At the rev-vdW-DF2 level, the (001) surface of η-AuSn4 (space group Ccce) (10.0 Å film) shows a vacuum work function of 4.47 eV.

According to PBEsol, the (100) surface of Mo4Re (space group C2/m) (6.4 Å film) has a vacuum work function of 4.31 eV.

At the LDA level, the (110) facet of D03 TaW3 (9.0 Å thick film) shows a vacuum work function of 4.96 eV.

At the PBE+D3(BJ) level, the (100) surface of Ag2CuIn (space group I-4m2) (4.0 Å film) shows a vacuum work function of 4.14 eV.

At the PBE level, the (100) facet of ordered Zr0.5Ti0.5PtSi (space group Pmn21, orthorhombic) (7.7 Å thick film) shows a vacuum work function of 4.45 eV.

According to LDA, the (100) surface of orthorhombic PtSi (space group Pnma) (5.6 Å film) has a vacuum work function of 5.31 eV. Experiment gives PtSi (Pnma) a work function of 5.4 eV (300 K).

At the PBE level, the (11-20) facet of Ti2InC (space group P63/mmc, hexagonal) (6.2 Å thick film) shows a vacuum work function of 3.13 eV.

At the r²SCAN level, a sheet of VSnSe4 (space group P2/m) (1 layer) shows a vacuum work function of 5.78 eV.

At the r²SCAN level, the (001) facet of ordered CoGe0.5Si0.5 (space group P21, monoclinic) (4.5 Å thick film) shows a vacuum work function of 4.64 eV.

At the PBEsol level, the (11-20) facet of ordered Sn1.5Ge0.5C (space group P3m1, trigonal) (5.7 Å thick film) shows a vacuum work function of 4.30 eV.

At the r²SCAN+rVV10 level, the (001) facet of body-centered cubic strontium (16.3 Å thick film) shows a vacuum work function of 2.60 eV. As measured, Sr (Fm-3m) has a work function of 2.74 eV (mean of literature values, surface cleanliness less certain).

At the PBE level, the (110) facet of TiMoFe2 (space group P4/mmm, tetragonal) (8.3 Å thick film) shows a vacuum work function of 4.42 eV.

According to PBE, the (100) facet of PtNiSi2 (space group Pmn21, orthorhombic) (3.5 Å thick film) has a vacuum work function of 4.53 eV.

According to PBEsol, silicon on the phosphorus site (Si(P)) in a sheet of Ge2PBr (+2% in-plane biaxial strain, 1 in 8 substituted) (remark: doubtful) has a vacuum work function of 5.46 eV.

According to PBE, the (001) facet of rutile iridium(IV) oxide (7.9 Å thick film) has a vacuum work function of 4.95 eV.

According to LDA, a (10-10) film of NiCdSn2 (about 7 Å thick (on the ordered crystal's own axes)) has a vacuum work function of 4.38 eV.

At the PBEsol level, the (001) facet of tantalum disilicide (space group Fddd, orthorhombic) (8.7 Å thick film) shows a vacuum work function of 4.56 eV. Measurements on TaSi2 (P6222) find a work function of 4.71 eV (298 K).

According to PBEsol, a (001) film of WNbSi4 (thickness ≈ 12 Å) has a vacuum work function of 4.32 eV.

According to PBEsol, the (111) facet of copper (10.3 Å thick film) has a vacuum work function of 4.96 eV. In experiments on the (111) surface of Cu (Fm-3m), the work function is 4.9 eV (single crystal, (111) face, photoemission).

At the PBEsol level, the (001) facet of Au6Ag (space group C2/m, monoclinic) (12.7 Å thick film) shows a vacuum work function of 5.05 eV.

At the PBEsol level, the (10-10) surface of PdAu (space group R-3m) (4.1 Å film) shows a vacuum work function of 5.43 eV.

At the PBE level, the (0001) surface of corundum-type Ti2O3 (space group R-3c) (4.7 Å film) shows a vacuum work function of 3.30 eV. When Ti2O3 (R-3c) is measured, the work function is 3.9 eV (single crystal, (10-12) face, UHV cleaved).

At the PBEsol level, the (010) facet of PdAuSn8 (space group C222, orthorhombic) (5.8 Å thick film) shows a vacuum work function of 4.20 eV.

According to PBE, a (11-20) film of molybdenum mononitride (~9 Å thick, outermost Mo replaced by Nb) has a vacuum work function of 3.97 eV.

At the r²SCAN level, the (001) facet of palladium monosilicide (space group P213, cubic) (7.3 Å thick film) shows a vacuum work function of 4.59 eV.

According to LDA, the (110) surface of rock-salt ZrN (space group Fm-3m) (11.3 Å film) has a vacuum work function of 3.15 eV. In experiments on ZrN (Fm-3m), the work function is 3.9 eV.

At the RPBE level, the (111) facet of CaF2-type cobalt disilicide (18.4 Å thick film) shows a vacuum work function of 5.00 eV. Experimentally, CoSi2 (Fm-3m) has a work function of 4.77 eV (photoemission in ultrahigh vacuum).

According to PBE, the (11-20) surface of CoCu (space group P-6m2) (7.4 Å film) has a vacuum work function of 4.10 eV.

According to PBEsol, the (10-11) surface of Sn4As3 (space group R-3m) (10.6 Å film) has a vacuum work function of 4.50 eV.

At the HSE06 level, a neutral bismuth vacancy defect (Vac(Bi)) (next to 4 Se and 2 Te) in a sheet of BiSbSeTe2 (supercell of 20 atoms) (remark: doubtful) shows a vacuum work function of 5.54 eV.

According to PBE, the (111) facet of δ-titanium(II) hydride (17.9 Å thick film) has a vacuum work function of 4.14 eV.

According to LDA, the (010) facet of NbMo5 (space group Cmmm, orthorhombic) (6.7 Å thick film) has a vacuum work function of 4.99 eV.